First-principles data

- Hf₃Rh₆Zn₂Ga (space group Immm, #71): GGA-PBEsol mean atomic volume 14.9 Å³ per atom
- monochlorosilane (space group Cmc2₁, #36), pressure: 4 GPa: r²SCAN+D3(BJ) mean atomic volume 12.4 Å³ per atom
- Ti3TaAl4 (space group C2): MACE-MPA-0 (machine-learned potential) mean atomic volume 16.3 Å³ per atom
- MgHfGeO5 (space group Cmc21): r²SCAN+D3(BJ)-ATM mean atomic volume 11.9 Å³ per atom
- Li₃GaI₄ (space group I4/mmm, #139): PET-OMat-S (machine-learned potential) mean atomic volume 30.2 Å³ per atom
- In₂GaAlO₆ (space group P6̄m2, #187), (0001) plane strained biaxially by +1.6%: r2SCAN meta-GGA mean atomic volume 11.4 Å³ per atom
- TaMo₇ (space group Cmmm, #65): HSE06 hybrid DFT mean atomic volume 15.7 Å³ per atom
- Li₂CdSn (space group F4̄3m, #216): PET-MAD-S 1.6 (machine-learned potential) mean atomic volume 19.3 Å³ per atom
- Na2UO4 (space group I4/mmm): r²SCAN+D3(BJ) mean atomic volume 15.5 Å³ per atom; vs measured: Na2UO4 (Pccn): volume 14.49 Å³/atom (diffraction)
- antiperovskite Lu₃AlC (space group Pm3̄m, #221): DFT-LDA mean atomic volume 20.0 Å³ per atom
- PbCd5Te6 (space group R3): DFT-LDA mean atomic volume 35.2 Å³ per atom
- Sr6TiO8 (space group Fm-3m): r2SCAN meta-GGA mean atomic volume 16.8 Å³ per atom
- cesium hexabromoniobate(V) (space group R3̄m, #166): HSE06 hybrid DFT mean atomic volume 40.7 Å³ per atom
- Ir₃Ga₂Al (space group P4/mmm, #123): PET-OMat-S (machine-learned potential) mean atomic volume 14.1 Å³ per atom
- BaSrYAsO₆ (space group F4̄3m, #216): DFT-LDA mean atomic volume 12.9 Å³ per atom
- Ge₆SiC (space group R3m, #160), ε_[0001] = +0.5%, uniaxial: HISS mean atomic volume 19.4 Å³ per atom
- ordered Mg₀.₂₅Cd₀.₇₅Se (space group P4̄3m, #215): GGA-PBEsol mean atomic volume 27.6 Å³ per atom
- CsHO (space group Cmc21): SevenNet-0 (machine-learned potential) mean atomic volume 19.2 Å³ per atom
- Ga₄AlP₄Sb (space group Imm2, #44): r2SCAN meta-GGA mean atomic volume 21.8 Å³ per atom
- As₂SSe₂ (space group R3̄m, #166), (0001) plane strained biaxially by +3%: r²SCAN+D3(BJ) mean atomic volume 22.7 Å³ per atom
- ordered Hf₀.₅Zr₁.₅P (space group I4mm, #107): AM05 mean atomic volume 17.7 Å³ per atom
- Lu4Se5S (space group Pm): HSE06 hybrid DFT mean atomic volume 27.5 Å³ per atom
- V₂Ru₃Zn (space group P4/mmm, #123): BEEF-vdW mean atomic volume 13.8 Å³ per atom
- Sc₂AlF₉ (space group P3̄m1, #164), (0001) plane strained biaxially by -2.4%: HSE06 hybrid DFT mean atomic volume 14.5 Å³ per atom